First-principles data

Calculations on hexagonal NbWS4 (No. 187) with DFT (r2SCAN) yield an average DOS within approximately ±0.2 eV of the Fermi level of 0.445 states/eV per atom. Calculations on monoclinic silver (No. 12) (+2.4% biaxial strain in the (001) plane, other dimensions held) with WC yield an average DOS within approximately ±0.2 eV of the Fermi level of 0.285 states/eV per atom and a Fermi velocity averaged over the Fermi surface of 13.65 10⁵ m/s. Calculations on 6H-silicon carbide (No. 186) with GFN1-xTB (tight binding) yield a directional harmonic mean hole mass ⟨1/mh*⟩⁻¹ of 0.887 m0. Experimentally, it has a hole mass of 1 m_e (6H, p-type, Hall measurements). Calculations on wurtzite indium arsenide (No. 186) with DFT-PBE yield a Hill shear modulus of 24.44 GPa, a Hill Young's modulus EH of 62.74 GPa, an elastic tensor component C11 of 83.49 GPa, an elastic tensor component C12 of 35.44 GPa, an elastic tensor component C13 of 25.00 GPa and an elastic tensor component C33 of 97.48 GPa. Measurements on InAs (F-43m) find a Young's modulus of 74 GPa. Measurements on InAs (zincblende, F-43m) find a shear modulus of 31.4 GPa (isotropic polycrystal average). With DFT (LDA), we obtain for cubic PbFCl (No. 216) (remark: doubtful) a total (electronic + ionic) dielectric constant of 68. Calculations on orthorhombic W2MoReS8 (No. 25) with PET-OMat-S (machine-learned potential) (remark: doubtful: it includes the strain energy of another functional's geometry) yield an E_form of -0.7 eV/atom. Calculations on MgCdHgTe3 (P3m1) with DFT (LDA) yield a bulk elastic modulus of 45 GPa. Calculations on a sheet of GeBi2Te4 (+1% biaxial strain in its plane) with DFT-PBEsol (remark: doubtful) yield an ionization potential of 5.3 eV. Calculations on wurtzite CuI (P63mc) (+3% uniaxial strain along [0001]) with GFN1-xTB (tight binding) yield a strain energy per atom of 5.583 meV per atom and a uniaxial stress (tension positive) of 2.029 GPa. Calculations on anatase TiO2 (I41/amd) (at 4 GPa) with DFT-PBEsol yield an a-axis lattice constant of 3.762 Å, a unit-cell edge length c of 9.412 Å, a crystal density of 3.982 g/cm3, a mean NN distance of 1.919 Å, a shortest Ti–neighbor distance in the first coordination shell of 1.919 Å and a maximum distance from Ti to its first-shell neighbors of 1.972 Å. As measured, TiO2 (anatase, I41/amd) at ambient pressure has a = 3.785, c = 9.513 Å (powder, diffraction database) and a density of 3.84 g/cm³ (specific gravity). Calculations on In2Ga2Sb3P (R3m) (+3% uniaxial strain along [11-20]) with DFT-PBE yield an a-axis lattice constant of 4.444 Å, a unit-cell edge length c of 42.84 Å, a crystal density of 5.100 g/cm3, a mean NN distance of 2.630 Å, a shortest In–neighbor distance in the first coordination shell of 2.662 Å and a maximum distance from In to its first-shell neighbors of 2.887 Å. With DFT-PBEsol, we obtain for orthorhombic Zn4SSe3 (No. 25) an average DOS within approximately ±0.2 eV of the Fermi level of 0.155 states/eV per atom. With PBE+U, we obtain for orthorhombic Li3AuMn2O4 (No. 70) a max. atomic spin moment ms of 4.360 μB. Calculations on rock-salt hafnium nitride (+1.2% biaxial strain in the (001) plane) with DFT-PBEsol yield a cell volume per atom of 12 A^3/atom. Measurements on unstrained HfN (Fm-3m) find a volume of 11.53 Å³/atom (diffraction). With DFT (LDA), we obtain for BeCl2 (Fm-3m) an E_form of -0.6 eV/atom. In experiments on BeCl2 (phase not stated), the formation enthalpy is -496 kJ/mol (298 K). Calculations on tetragonal BaLaGaO4 (No. 107) (+1.5% uniaxial strain along [001]) with HSE06@PBE yield a calculated minimum direct band gap of 4.769 eV. Calculations on trigonal InAl2P3 (No. 156) with DFT (r2SCAN) yield a cell volume per atom of 22 A^3/atom. With SevenNet-l3i5 (machine-learned potential), we obtain for monoclinic Ta3NbN4O4 (No. 8) (-2% biaxial strain in the (100) plane) a cell volume per atom of 14 A^3/atom. Calculations on rhombohedral Ti2Mo2C3 (No. 160) (-1% biaxial strain in the (0001) plane) with DFT-PBEsol yield a calculated band gap of 0.0 eV. With revPBE, we obtain for spinel cadmium aluminate (No. 227) a wavenumber of the lowest-lying optical phonon at the Brillouin zone centre (negative if imaginary) of 133.0 cm^-1. With PBE+D3, we obtain for trigonal MgCdZnS3 (No. 156) a directional harmonic mean hole mass ⟨1/mh*⟩⁻¹ of 0.472 m0. With PET-OMat-S (machine-learned potential), we obtain for monoclinic In5PAs2Sb2 (No. 8) (-3.6% biaxial strain in the (010) plane) a strain energy per atom of 23.34 meV per atom and an average in-plane stress (σxx + σyy)/2 (tensile > 0) of -3.312 GPa. Calculations on monoclinic RbAuBr3 (No. 12) with PW91 yield an E_form of -1.0 eV/atom. With r2SCAN+rVV10, we obtain for orthorhombic Zr2TiWSi4 (No. 25) an average DOS within approximately ±0.2 eV of the Fermi level of 0.397 states/eV per atom. Calculations on NiAs-type chromium(II) selenide (No. 194) (+3.6% shear strain between [1-100] and [0001]) with DFT-PBE (remark: not the ground state) yield a mean NN distance of 2.622 Å, a shortest Se–neighbor distance in the first coordination shell of 2.618 Å and a maximum distance from Se to its first-shell neighbors of 2.708 Å. With GFN1-xTB (tight binding), we obtain for trigonal SnSi3 (No. 164) (-0.5% biaxial strain in the (10-10) plane) a strain energy per atom of 0.494 meV per atom and an average in-plane stress (σxx + σyy)/2 (tensile > 0) of -0.676 GPa. With DFT-PBEsol, we obtain for cubic CuAl2Se4 (No. 227) a bulk elastic modulus of 78 GPa. With LAK, we obtain for a sheet of C (remark: without LO-TO splitting) a highest phonon wavenumber at q = 0 (without LO–TO splitting) of 1606 cm^-1. Calculations on trigonal SnSi5C4Ge2 (No. 156) (+1.5% biaxial strain in the (10-10) plane) with TPSS yield an average DOS within approximately ±0.4 eV of the Fermi level of 0.172 states/eV per atom. With DFT-PBE, we obtain for stishovite (silica) (No. 136) (+1.2% uniaxial strain along [110]) a total (electronic + ionic) dielectric constant of 12. As measured, unstrained SiO2 (amorphous, vitreous silica) has a static permittivity of 4. With HSE06@PBE, we obtain for a sheet of SiP (on the lattice of GeP) a calculated band gap of 2.4 eV. Calculations on orthorhombic TiMo (No. 25) with DFT (r2SCAN) yield an E_form of -0.1 eV/atom.